First-principles data

compound; space group; case; expt.; functional; remark; result
PdCuNiSn; F-43m, cubic; -; -; GGA-PBEsol; -; "density of states within about 0.2 eV of the Fermi level 0.494 states/eV per atom; mean Fermi velocity 7.110 10⁵ m/s"
EuCu2Sb2; P4/nmm, tetragonal; -; a = 4.504, c = 10.824 Å (XRD); PBE+U; -; "lattice constant a 4.592 Å; lattice constant c 10.77 Å"
ZrGe3O8; C222, orthorhombic; +1% biaxial strain in the (001) plane, other dimensions held; -; GGA-PBE; -; "mean distance to the nearest neighbour 1.944 Å; shortest distance from Ge to its first shell of neighbours 1.911 Å; longest distance from Ge to its first shell of neighbours 2.017 Å"
thortveitite-type Mn2P2O7; C2/m; -; -; HSE; -; calculated band gap 4.55 eV
CuBi; P63/mmc, hexagonal; -; -; PET-MAD-S 1.6 (machine-learned potential); -; lowest optical phonon at the zone centre (negative if imaginary) 60.26 cm⁻¹
zirconium diselenide; P-3m1, trigonal; -; -; MACE-MPA-0+D3(BJ) (machine-learned potential); -; "elastic constant C44 10.46 GPa; Poisson's ratio (Hill average) 0.192"
SnPtS4; P2/m; -; -; PBE+D3(BJ); without LO-TO splitting; top optical phonon 333 cm⁻¹
Cu6SeTe5; P3m1, trigonal; at 1.5 GPa; -; GGA-PBE; -; "lattice constant a 4.161 Å; lattice constant c 18.75 Å; density 6.489 g/cm³; mean distance to the nearest neighbour 2.533 Å; mean distance from the Te site to its first shell of neighbours 2.585 Å"
Cd2AsI; P-6m2; at 2 GPa; -; r²SCAN; -; "density of states within about 0.2 eV of the Fermi level 0.185 states/eV per atom; mean Fermi velocity 4.923 10⁵ m/s"
TaNb3N4; Pmm2, orthorhombic; +1.5% biaxial strain in the (001) plane; -; PET-OMat-S (machine-learned potential); -; "energy relative to the unstrained cell 11.00 meV/atom; mean in-plane stress, positive in tension 10.32 GPa"
As2FeAlSe6; R3m, rhombohedral; -; -; GGA-PBEsol; -; net moment 0.29 μB per atom
ScCuSi; P-62m, hexagonal; -; -; GGA-PBE; -; energy of formation -0.67 eV per atom
WMo3S8; Imm2, orthorhombic; +0.8% biaxial strain in the (010) plane; -; GFN1-xTB (tight binding); doubtful: it relaxed to a cell whose proportions differ from the given one's by over 8%; mean electron mass 0.80 electron masses
WVO4; P2/c; -; -; GGA-PBEsol; -; "density of states within about 0.4 eV of the Fermi level 0.535 states/eV per atom; spin polarisation near the Fermi level 57.84 %; largest spin moment on one atom 1.964 μB"
CaZn4Cu; Cmmm, orthorhombic; +0.75% biaxial strain in the (001) plane; -; PET-MAD-S 1.6 (machine-learned potential); -; volume 16.6 Å³ per atom
TaWSi2C4; P3m1; -2.4% biaxial strain in the (0001) plane; -; r²SCAN; -; "lattice constant a 3.092 Å; lattice constant c 11.14 Å; density 8.444 g/cm³; mean distance to the nearest neighbour 1.930 Å; shortest distance from Ta to its first shell of neighbours 2.040 Å; longest distance from Ta to its first shell of neighbours 2.160 Å"
CdZn5O6; Pmm2, orthorhombic; -; -; PET-OMAD-S (machine-learned potential); -; volume 12.4 Å³ per atom
aluminum arsenide; -; -1% biaxial strain in the (001) plane; -; r²SCAN; -; "energy relative to the unstrained cell 1.799 meV/atom; mean in-plane stress, positive in tension -1.244 GPa"
R8 silicon; R-3, rhombohedral; +1% biaxial strain in the (0001) plane; unstrained Si (diamond cubic, Fd-3m): highest zone-centre phonon = 520 cm⁻¹ (single crystal, micro-Raman); GGA-PBE; without LO-TO splitting; top optical phonon 457 cm⁻¹
SnSi3C2Ge2; Pm, monoclinic; +0.8% biaxial strain in the (010) plane; -; r²SCAN; -; "density of states within about 0.2 eV of the Fermi level 0.041 states/eV per atom; energy relative to the unstrained cell 1.797 meV/atom; mean in-plane stress, positive in tension 2.212 GPa"
Zr4InAlC2; P-6m2, hexagonal; -; -; GGA-PBE; -; density of states within about 0.2 eV of the Fermi level 0.317 states/eV per atom
Sr3Co2O5Cl2; I4/mmm; +1.5% uniaxial strain along [110]; -; PBE+D3(BJ); -; mean transverse strain -0.388 %
Li12Au4SO11; Amm2, orthorhombic; +1.5% uniaxial strain along [010], other dimensions held; -; GGA-PBEsol; -; "energy relative to the unstrained cell 0.953 meV/atom; uniaxial stress, positive in tension 1.847 GPa"
rubidium hydroxide; Cmcm, orthorhombic; -1% biaxial strain in the (001) plane; -; PET-OMat-S+D3(BJ) (machine-learned potential); -; volume 16.8 Å³ per atom